Computed values

Cs2TaOI4Br (I4mm) by r²SCAN (remark: without LO-TO splitting) → highest optical phonon frequency at Γ 948 cm-1
Hf-Pd-Ga compound HfPdGa2 (P4/mmm, no. 123) by SCAN (remark: doubtful: it includes the strain energy of another functional's geometry) → formation energy -0.62 eV per atom
Ir-Zn-Ga compound Ir2ZnGa (I4/mmm, no. 139) by PBEsol → mean density of states in a window of roughly ±0.4 eV centred on EF 0.302 states/eV per atom
InGa6P5As2 (R3m) by DD-PBE0 → theoretical band gap 0.96 eV
titanium vanadium sulfide (TiVS4) (P2/m, no. 10) by BEEF-vdW (remark: doubtful: it relaxed to a cell whose proportions differ from the given one's by over 8%) → formation energy -1.10 eV per atom
lanthanum bismuth oxide (LaBiO4) (I41/a, no. 88) by PBEsol → electron effective mass 0.41 m_e
Hf2InGa (Amm2) by PBEsol → VRH Poisson's ratio 0.297, polycrystalline longitudinal elastic wave velocity vl 4.077 km s⁻¹, isotropic aggregate VS 2.191 km s⁻¹, Debye characteristic temperature from elastic data 269.5 K
tantalum cobalt silicide (Ta8CoSi3) (P422, no. 89) by LDA → mean atomic volume 15.4 Å³ per atom
W2CuPt (Pmmm) by r²SCAN → mean atomic volume 14.6 Å³ per atom
zinc cadmium selenide (Zn2CdSe3) (I212121, no. 24) by optPBE-vdW → formation energy referenced to the P6222 phases of ZnSe and CdSe 11.84 meV per atom
GeHf3O8 (Pmmm, no. 47) by r²SCAN → theoretical direct band gap 2.234 eV
In-Pd-Ni compound In2PdNi (P4/mmm, no. 123), in the Mg2PdNi lattice by r²SCAN → mean density of states in a window of roughly ±0.2 eV centred on EF 0.359 states/eV per atom, average Fermi velocity 8.455 10⁵ m/s, maximum site-projected spin moment 0.000 Bohr magnetons
potassium hydride (KH) (R3m, no. 160) by PBEsol → mean atomic volume 21.9 Å³ per atom [expt.: KH (Fm-3m): volume 23.15 Å³/atom (diffraction)]
lead tin sulfide (Pb3SnS4) (C2/m, no. 12), (001) biaxial strain, ε = +0.75% by SevenNet-l3i5 (machine-learned potential) → mean atomic volume 26.8 Å³ per atom
ZrCoZn (Cmcm) by HSE06 → theoretical band gap 0.00 eV
Cs3RbSe2 (P-4m2), at 0.5 GPa by r²SCAN+D3(BJ)-ATM → lowest zone-center optical phonon frequency (negative if imaginary) 43.66 cm-1, average ε∞ 3.328, directionally averaged long-wavelength refractive index 1.824, optical birefringence (extraordinary minus ordinary) 0.001
Ag4S5Se3Si2Zn2 (P1, no. 1), +3% uniaxial deformation along [100] by HSE06 → theoretical band gap 2.45 eV
Cu-Zn-Ga compound CuZn2Ga (P4/mmm, no. 123) by HSE06 → mean density of states in a window of roughly ±0.2 eV centred on EF 0.212 states/eV per atom
tantalum cadmium chloride (Ta2CdCl6) (C2/m, no. 12) by PBEsol → theoretical band gap 0.00 eV
Sc2InAlN4 (P2/m) by PBEsol → G_Hill 129.8 GPa, aggregate Young's modulus Y (VRH) 323.5 GPa, VRH Poisson's ratio 0.246, polycrystalline longitudinal elastic wave velocity vl 8.365 km s⁻¹, isotropic aggregate VS 4.856 km s⁻¹
Cs2S (Fm-3m) by PBEsol → formation energy -1.08 eV per atom [expt.: Cs2S (Pnma): formation enthalpy -360 kJ/mol (298 K)]
cadmium zinc oxide (Cd3ZnO4) (R3m, no. 160) by rMS-RPBEl (remark: doubtful: it includes the strain energy of another functional's geometry) → formation energy -0.88 eV per atom
Cl2F2Mn (P2/c, no. 13), at p = 4.5 GPa by r²SCAN+rVV10 (remark: doubtful: differences from other cells or methods may come from unequal k-meshes, smearings or other settings) → maximum site-projected spin moment 2.568 Bohr magnetons
Nb-Co-Ga compound NbCoGa2 (P4/mmm, no. 123), -1% uniaxial deformation along [100] by PBEsol+DMFT → largest paramagnetic-state d-shell local moment at long times 0.319 Bohr magnetons, largest instantaneous d-electron local moment 1.708 Bohr magnetons, QP mass enhancement 1.503